Simulation summary

Compound	Symmetry	Method	Result	experimental value
RhCoSi	Cmcm, #63	r2SCAN meta-GGA	formation enthalpy -0.55 eV/atom	-
Cr2Si	Immm, #71	r2SCAN meta-GGA	formation enthalpy -0.09 eV/atom	-
Ru2Pr3O8	P4/mmm, #123	r2SCAN meta-GGA	crystal density 6.68 g cm⁻³; energy relative to competing phases 65 meV per atom	-
Cr16CoBeCd6S32	R3m, #160	r2SCAN meta-GGA	net spin moment 0.80 μB per atom	-
Mo3VLi2N6	P6322, #182	r2SCAN meta-GGA	bulk elastic modulus 254 GPa	-
Ti2TaVN6	P2221	r2SCAN meta-GGA	site magnetic moment (max.) 1.27 μB; J_s 0.00 T; magnitude of the spin polarization at the Fermi level 0.00 %; energy of the lowest non-ferromagnetic order relative to the ferromagnetic state -65 meV per magnetic atom	-
CeBa6O8	Fm-3m, #225	HSE06 hybrid DFT	calculated band gap E_g 4.20 eV	-
(100) Be3SiB2 surface	Pnma, #62	r2SCAN meta-GGA	surface energy 1.69 J m⁻²	-
V2IrO5	P1, #1	r2SCAN+U	formation enthalpy -1.90 eV/atom	-
CoPt2Te4	P-3m1	r2SCAN+rVV10	volume 23.2 Å3/atom	-
SiSe2	P21/c, #14	r2SCAN+rVV10	volume 26.6 Å3/atom	SiSe2 (Ibam): volume = 28.28 Å³/atom (diffraction)
Cs4CNI3	R3m, #160	diffusion Monte Carlo on cohesion (with LDA's fixed nodes, against r2SCAN)	diffusion Monte Carlo correction to the cohesive energy 0.12 eV/atom	-
NbHf4C4	I4/m, #87	r2SCAN meta-GGA	bulk elastic modulus 213 GPa	-
YThMn4Ge4	P4/mmm	r2SCAN meta-GGA	modulus of elasticity in shear 59 GPa; Young modulus 145 GPa	-
MnGeTeO6	P-31c, #163	HSE06+D3	calculated band gap E_g 3.46 eV	-
Al3LuO6	P42/nmc, #137	r2SCAN meta-GGA	formation enthalpy -3.39 eV/atom	-